Simulation summary

LDA predicts that RhAsTe (P213) has a cell volume per atom of 19.0 Å^3/atom.
PET-MAD-S 1.6 (machine-learned potential) predicts that Cs2Ac2SeS3 (Pm) (+0.8% strain applied along the [100] axis) has a cell volume per atom of 35.4 Å^3/atom.
HSE06 gives YSi (P21/m) a cell volume per atom of 21.5 Å^3/atom.
Experimentally, AlCl3 (C2/m) at ambient pressure has a volume of 22.09 Å³/atom (diffraction). r2SCAN+D3(BJ) gives AlCl3 (R-3) (pressurized to 3 GPa) a cell volume per atom of 20.0 Å^3/atom.
r2SCAN predicts that LiBrF4 (I-4) has a cell volume per atom of 15.1 Å^3/atom.
PET-MAD-S 1.6 (machine-learned potential) gives HfTiCu (I4mm) a cell volume per atom of 16.9 Å^3/atom.
PBEsol gives CaAl2Se4 (Cccm) a cell volume per atom of 24.4 Å^3/atom.
HSE06 predicts that SrCaO4 (P2/c) has a cell volume per atom of 13.9 Å^3/atom.
Experimentally, unstrained HfO2 (P21/c) has a volume of 11.53 Å³/atom (diffraction). r2SCAN gives t-HfO2 (biaxially strained by -1.2% in the (001) plane) a cell volume per atom of 10.7 Å^3/atom.
In experiments on unstrained ZrO2 (Pca21), the volume is 11.28 Å³/atom (diffraction). rigid-ion Morse (force field) predicts that polar orthorhombic ZrO2 (biaxially strained by +0.5% in the (010) plane) has a cell volume per atom of 11.5 Å^3/atom.
SCAN+rVV10 predicts that MgHgS2 (R-3m) has a cell volume per atom of 23.6 Å^3/atom.
optB88-vdW gives Ba2HfOS3 (Immm) a cell volume per atom of 24.4 Å^3/atom.